Computed values

When Bi2Pd (I4/mmm) is measured, the volume is 24.46 Å³/atom (diffraction). At the HSE06 level, Bi₂Pd in C2/m shows a volume of 24.6 Å³/atom.

According to EAM (force field), face-centered cubic ruthenium metal has an energy relative to the hcp structure of 152.2 meV/atom.